At the PBE level, orthorhombic KNO3 (space group Pmmn, No. 59) (relaxed from P21/c) shows a calculated band gap of 3.1 eV.
According to PBE0@PBE, tetragonal HfGeO4 (space group P-4m2, No. 115) has a calculated band gap of 3.1 eV.
At the r2SCAN+SOC level, orthorhombic HfZr2Ta3N6 (space group Pmm2, No. 25) ((010) biaxial strain, ε = -1%) shows a density of states within about 0.4 eV of the Fermi level of 0.350 states/eV per atom.
At the r2SCAN level, hexagonal AlBP2 (space group P-6m2, No. 187) (at 1.5 gigapascals) shows a density of states within about 0.4 eV of the Fermi level of 0.276 states/eV per atom.
According to PBEsol, orthorhombic MnFePd3Ni3 (space group Amm2, No. 38) ((001) biaxial strain, ε = +3%) has a density of states within about 0.2 eV of the Fermi level of 0.710 states/eV per atom, a spin polarisation near the Fermi level of -47.18 %, a largest spin moment on one atom of 3.562 μB, an energy relative to the unstrained cell of 14.70 meV/atom and a mean in-plane stress, positive in tension of 5.982 GPa.
At the r2SCAN level, trigonal NiCo2Si6 (space group P-3m1, No. 164) shows a formation energy of -0.4 eV/atom.
At the GFN1-xTB (tight binding) level, trigonal Mo2S3Se (space group P3m1, No. 156) ((0001) biaxial strain, ε = +3%) (remark: doubtful: it relaxed to a cell whose proportions differ from the given one's by over 8%) shows a volume of 19 Å³/atom.
At the PET-MAD-S 1.6+D3(BJ) (machine-learned potential) level, zinc-blende AlN shows a volume of 10 Å³/atom. Experiment gives AlN (P63mc) a volume of 10.43 Å³/atom (diffraction).
At the PBEsol level, cubic NiSn (space group Pm-3m, No. 221) shows a volume of 16 Å³/atom. In the lab, NiSn (P63/mmc) shows a volume of 18.18 Å³/atom (diffraction).
At the PBE level, orthorhombic Mg2Zn2TeSe3 (space group Fmm2, No. 42) ((001) biaxial strain, ε = +1.5%) shows a hole mass (harmonic mean over directions) of 0.334 m_e, an energy relative to the unstrained cell of 1.912 meV/atom and a mean in-plane stress, positive in tension of 0.778 GPa.
According to TPSS, WMoS4 (space group P-6m2) (at 1.5 GPa) has a calculated smallest direct gap of 1.577 eV. In the lab, WMoS4 (alloy, P63/mmc) at ambient pressure shows a smallest direct gap of 1.85 eV (photoluminescence).
According to rSCAN, tetragonal Zr2CuZnSi4 (space group P-4m2, No. 115) (remark: doubtful: it includes the strain energy of another functional's geometry) has a formation energy of -0.5 eV/atom.
According to PBE+D3(BJ), trigonal InGaSSe (space group P3m1, No. 156) ((0001) biaxial strain, ε = +1.2%) (remark: without LO-TO splitting) has a highest zone-center phonon frequency of 296 cm-1.
At the PBEsol level, monoclinic Mn5O8 (space group C2/m, No. 12) ((001) biaxial strain, ε = +1%) (remark: doubtful: this method may have relaxed the cell to another structure than the given one) shows a largest spin moment on one atom of 3.964 μB, an energy relative to the unstrained cell of 1.193 meV/atom and a mean in-plane stress, positive in tension of 2.201 GPa. Measurements on unstrained Mn5O8 (C2/m) find an ordered moment of 2.4 μB (for Mn, 9 K, neutron powder diffraction).
According to PBE, rhombohedral Cr2S3 (space group R-3, No. 148) (remark: not the ground state) has a largest spin moment on one atom of 2.801 μB. Measurements on it find an ordered moment of 1.72 μB (β, for Cr, 4.2 K, Cr I site).
At the HSE06 level, trigonal Sn2SSe3 (space group P3m1, No. 156) (at 6 gigapascals) shows a calculated band gap of 0.7 eV.
At the r2SCAN level, Ga5P2As3 (space group R3m) shows a calculated smallest direct gap of 1.357 eV. As measured, GaAs0.6P0.4 (alloy, F-43m) has a band gap of 1.91 eV (300 K).
At the PBEsol level, rhombohedral AlBNP (space group R3m, No. 160) shows a volume of 11 Å³/atom.
At the PBE level, tetragonal K5Sr2Sb3 (space group I4/mmm, No. 139) shows a mean electron effective mass of 0.15 m_e.
At the PBE+D3 level, AlPS2Te2 (space group C2) (+1.5% biaxial strain in the (001) plane) shows an energy relative to the unstrained cell of 0.363 meV/atom and a mean in-plane stress, positive in tension of 0.156 GPa.
According to PBEsol, hexagonal TiN (space group P-6m2, No. 187) has a bulk modulus of 274 GPa. Measurements on TiN (cubic, Fm-3m) find a bulk modulus of 325 GPa.
At the PBE level, orthorhombic Sc2Mn2Os3B4 (space group Pbam, No. 55) shows a volume of 11 Å³/atom.
According to r2SCAN+D4, tetragonal InGaN2 (space group P-4m2, No. 115) ((001) biaxial strain, ε = -0.5%) has an energy relative to the unstrained cell of 0.413 meV/atom and a mean in-plane stress, positive in tension of -1.004 GPa.
According to r2SCAN, tetragonal TlGaAl2Sb4 (space group P-4m2, No. 115) (remark: doubtful: the gap is so narrow that the bands may be inverted) has a hole mass (harmonic mean over directions) of 0.068 m_e.